First-principles data

| Formula | Space group | Case | experiment | Theory | Remark | Result |
|---|---|---|---|---|---|---|
| Mn₃Cd₂O₈ | #12 | (110) facet, film thickness 5.0 Å | - | HISS | not the ground state | computed band-gap energy 3.3 eV |
| MoNbSe₄ | #12 | 2D sheet, layer count 3 | - | DFT (LDA) | - | computed band-gap energy 0.0 eV |
| montroydite (mercury(II) oxide) | - | S substituting for O, 1 out of 16 | undoped HgO (Pnma): band gap = 2.19 eV (photoconductivity) | HSE06+D3(BJ) | - | computed width of the largest electronic gap close to E_F 2.199 eV; computed HOMO-LUMO energy gap ΔE_HL 2.199 eV |
| RuAgCsCl₆ | #149 | - | - | DFT (PBEsol) | - | E_form -0.9 eV per atom |
| In3Al2P5 | Cm | (010) surface, 4.0 Å film | - | hybrid DFT (HSE06) | - | specific surface energy 0.6 J/m^2 |
| Cu₂NbZr₃ | #123 | (101) facet, film thickness 9.3 Å | - | hybrid DFT (HSE06) | - | density of states N(E) averaged over approximately E_F ± 0.2 eV 0.718 states/eV per atom |
| InZnAuBa | #160 | (112̄0) facet, film thickness 9.1 Å | - | hybrid DFT (HSE06) | - | computed band-gap energy 0.0 eV |
| RhO2 | Pa-3 | - | RhO2 (P42/mnm): formation enthalpy = -245 kJ/mol (extrapolated from measurements at 850 to 1,050 K, at 298 K, from a solid-state electrochemical cell's emf) | hybrid DFT (HSE06) | doubtful: it includes the strain energy of another functional's geometry | E_form -0.6 eV per atom |
| Mg3Sn5O8 | Cmm2 | sheet, 1 layer | - | HSE06+D3 | - | ⟨d_NN⟩ 2.046 Å; distance between the outermost atomic planes 2.313 Å; lattice parameter a 10.84 Å; cell length b 10.85 Å |
| BiIn₃Ag₂ | #42 | (110) facet, film thickness 9.9 Å | - | vdW-DF3-opt1 | doubtful: it includes the strain energy of another functional's geometry | specific surface energy 0.7 J/m^2 |
| AlTl₂F₅ | #63 | Pb substituting for Tl, 1 out of 8 | - | DFT (LDA) | - | total spin magnetic moment of the cell 1 μ_B; maximum spin magnetic moment on a single atom 0.722 μ_B |
| Cu₆Ba₂P₃ | #189 | - | - | SevenNet-0 (machine-learned potential) | without LO-TO splitting | highest optical phonon frequency at Γ 344 1/cm |
| Ni5Ga2Si | I4/mmm | neutral Si vacancy, 32-atom cell, from the pure elements | - | hybrid DFT (HSE06) | doubtful: it includes the strain energy of another functional's geometry | formation enthalpy 3.5 eV |
| BaAs₂Te₂Se₆ | #2 | (110) facet, film thickness 4.3 Å | - | hybrid DFT (HSE06) | - | EA 3.2 eV |
| Al₂AgAu₂Sr | - | (112̄0)-oriented slab, thickness of about 9 Å, with substitution of the outermost Ag by Li | - | mBEEF | doubtful | density of states N(E) averaged over approximately E_F ± 0.2 eV 0.556 states/eV per atom |
| chromium(III) chloride (CrCl₃) | - | 2D sheet | - | SOGGA | - | mean in-plane stiffness (2D Young's modulus) 36.02 N/m; maximum spin magnetic moment on a single atom 2.832 μ_B |
| VNb₂TaN₄ | #187 | - | - | DFT (PBEsol) | - | bulk modulus B_0 343 GPa |
| La2CuSi2 | C2/m | Ga substituting for Si (3-fold site), 1 in 12 | - | PET-OMAD-S (machine-learned potential) | - | substitution energy 0.4 eV |
| Nb2Rh9Zn | P4/mmm | - | - | optB88-vdW | - | density of states N(E) averaged over approximately E_F ± 0.4 eV 0.867 states/eV per atom |
| GaIn₂Zr | #139 | (100) facet, film thickness 8.2 Å | - | PET-OMAD-S (machine-learned potential) | - | specific surface energy 1.3 J/m^2 |
| Rb2NaRhBr6 | P-3m1 | (11-20) surface, 11.0 Å film | - | DFT (PBEsol) | - | computed direct band gap 1.249 eV |
| Ta10Ga6C | P-31m | Ge substituting for Ga, 1 in 12 | - | DFT (PBEsol) | - | density of states N(E) averaged over approximately E_F ± 0.4 eV 0.429 states/eV per atom |
| Hf2Zr2S7Se | P3m1 | neutral S vacancy (site 6 of 7), 48-atom cell | - | DFT (LDA) | doubtful: the moment doesn't fit the electron count, so bands are partly filled on this k-mesh | total spin magnetic moment of the cell 1.658 μ_B; maximum spin magnetic moment on a single atom 0.382 μ_B |
| WMoO₆ | #99 | - | - | DFT (PBEsol) | - | computed HOMO-LUMO energy gap ΔE_HL 0.150 eV |
| HgZnS2 | Pmc21 | - | - | SevenNet-l3i5 (machine-learned potential) | - | lowest optical-branch frequency at the BZ center (negative for an imaginary mode) 28.05 1/cm |
| Li4Al2GaBSe8 | C2 | - | - | DFT (r2SCAN) | - | E_form -1.1 eV per atom |
| Nb2CN | P3m1 | W substituting for Nb (site 3 of 4), 25% W | - | r²SCAN-L | - | density of states N(E) averaged over approximately E_F ± 0.4 eV 0.412 states/eV per atom |
| Ir₅Mo | #38 | - | - | rSCAN | - | computed band-gap energy 0.0 eV |
| Zr₆SiSb₂ | #189 | (101̄0) facet, film thickness 19.5 Å | - | DFT (r2SCAN) | - | ⟨d_NN⟩ 2.824 Å; slab thickness between the outermost nuclei 17.71 Å; minimum distance between any two atoms 2.677 Å |
| NbZr₃Hf₃N₈ | #166 | neutral Hf interstitial, 30 atoms per supercell, pure elements as reference | - | hybrid DFT (HSE06) | doubtful: it includes the strain energy of another functional's geometry | formation enthalpy -3.2 eV |
| tricobalt tetraselenide (Co₃Se₄) | #141 | - | - | DFT (PBEsol) | - | density of states N(E) averaged over approximately E_F ± 0.4 eV 0.676 states/eV per atom |
| SnSb₂Te₄ | #166 | Ir substituting for Sb, 1 out of 8 | - | DFT (r2SCAN) | - | computed width of the largest electronic gap close to E_F 0.269 eV; computed HOMO-LUMO energy gap ΔE_HL 0.269 eV |